DFT results

Q: What does PET-MAD-S 1.6 (machine-learned potential) give for orthorhombic zirconium titanium silicide (ZrTiSi$_2$) (Pmn2$_1$, no. 31)?
A: The bulk elastic modulus is 132 GPa.

Q: What does GGA-PBEsol give for Sb incorporated on the Pb sublattice (site 5 of 5) in monoclinic Pt-Pb-Sn compound Pt$_2$Pb$_7$Sn (Cm, no. 8) (7.14% Sb)?
A: The average DOS within approximately ±0.4 eV of the Fermi level is 0.483 states/eV per atom.

Q: What does optB88-vdW give for an atomically thin sheet of orthorhombic germanium monosulfide (Pnma, no. 62) (1 layer)?
A: The VBM depth below vacuum is 4.97 eV.
As measured, GeS (orthorhombic layered, Pnma) has an ionisation energy of 5.74 eV (XPS).

Q: What does SCAN give for Ge incorporated on the As sublattice (site 2 of 3) in a sheet of Si$_2$AsP (11.1% Ge)?
A: The vacuum work function is 5.66 eV.

Task: estimate the r²SCAN result for MgZn3Si4N8 (P1) (remark: doubtful: it includes the strain energy of another functional's geometry).
Answer: enthalpy of mixing ΔH$_{mix}$ from the Pna21 end members MgSiN$_2$ and ZnSiN$_2$ -1.059 meV/atom

Q: What does PBE0@PBE give for monoclinic ordered Mg0.5Cd0.5Cl2 (P2/c)?
A: The computed direct gap E$_g$,dir is 6.113 eV.

Q: What does r²SCAN give for cubic Sr-Ca-Cd compound SrCaCd$_2$ (Fm$\bar{3}$m, no. 225)?
A: The average DOS within approximately ±0.4 eV of the Fermi level is 0.668 states/eV per atom and the enthalpy of mixing ΔH$_{mix}$ from the Pm$\bar{3}$m end members SrCd and CaCd is 9.218 meV/atom.

Task: estimate the GGA-PBE result for LiNaS (F-43m).
Answer: largest normal-mode wavenumber at the simulation cell's Brillouin-zone center 353.8 cm^-1

Task: estimate the GGA-PBEsol result for orthorhombic titanium vanadium oxide (TiVO$_4$) (Pnc2, no. 30).
Answer: volume 9.9 Å³/atom

Task: estimate the GGA-PBEsol result for the (110) surface plane of stishovite (silica) (11.9 Å film).
Answer: surface energy γ 1.31 J m⁻²
In experiments on SiO2 (phase not stated), the mean surface energy is 0.287 J/m² (surface free energy in vacuo).

Task: estimate the LAK result for W substituting for Ta in Li2TaNbO6 (R3) (1 in 4) (remark: doubtful: it includes the strain energy of another functional's geometry).
Answer: substitutional energy 3.96 eV

Task: estimate the GGA-PBE result for Sn incorporated on the In sublattice in corundum-type indium oxide (R$\bar{3}$c, no. 167) (1 in 12).
Answer: cell length a 5.598 angstrom, length of lattice vector c 14.80 angstrom, average distance from the dopant site to its 6 nearest neighbors 2.148 angstrom and relative change in mean atomic volume 0.865 %

Q: What does r²SCAN give for a neutral missing Pt atom in cubic Th-Pt compound ThPt$_2$ (Fd$\bar{3}$m, no. 227) (24-atom cell)?
A: The average outward breathing displacement of the defect's nearest neighbours is -0.098 angstrom and the maximum host-atom displacement is 0.116 angstrom.

Task: estimate the SevenNet-l3i5 (machine-learned potential) result for MgGe3O4 (P21/m).
Answer: largest normal-mode wavenumber at the simulation cell's Brillouin-zone center 549.3 cm^-1

Task: estimate the GGA-PBE result for VMoN2 (P-6m2).
Answer: average DOS within approximately ±0.2 eV of the Fermi level 0.392 states/eV per atom and Fermi-surface average of v$_F$ 3.754 10⁵ m/s

Task: estimate the LAK result for Hf5ZrSi2O16 (I-4m2).
Answer: computed bandgap energy 4.58 eV

Task: estimate the GGA-PBEsol result for the (111) surface plane of cubic Co-Au compound Co$_3$Au (Pm$\bar{3}$m, no. 221) (4.2 Å film).
Answer: surface energy γ 1.77 J m⁻²

Task: estimate the HSE06@PBE result for the (001) surface plane of tetragonal LiAlO$_2$ (lithium aluminate) (P4$_1$2$_1$2, no. 92) (7.8 Å film).
Answer: VBM depth below vacuum 7.64 eV

Q: What does r²SCAN give for Pb substituting for Na (site 1 of 2) in Na2H6SeSO10 (P1) (1 in 4)?
A: The net spin magnetisation per cell is 1 μ_B and the maximum site-projected spin moment is 0.238 μ_B.

Q: What does PET-OMAD-S (machine-learned potential) give for trigonal AlGa$_3$N$_2$P$_2$ (P3m1, no. 156)?
A: The formation energy per atom is -0.33 eV atom⁻¹.

Q: What does rev-vdW-DF2 give for the neutral H interstitial in tetragonal TaSiAs (P4/nmm, no. 129) (24-atom cell, from the pure elements) (remark: doubtful: it includes the strain energy of another functional's geometry)?
A: The E$_{form}$ is 1.31 eV.

Task: estimate the GGA-PBEsol result for cubic V-Fe-Bi compound VFeBi (F$\bar{4}$3m, no. 216).
Answer: cell length a 5.857 angstrom

Task: estimate the GGA-PBE result for an atomically thin sheet of niobium tungsten sulfide (NbWS$_4$).
Answer: vacuum work function 5.96 eV

Q: What does rev-vdW-DF2 give for tetragonal W$_2$B (ditungsten boride) (I4/mcm, no. 140)?
A: The average DOS within approximately ±0.4 eV of the Fermi level is 0.550 states/eV per atom.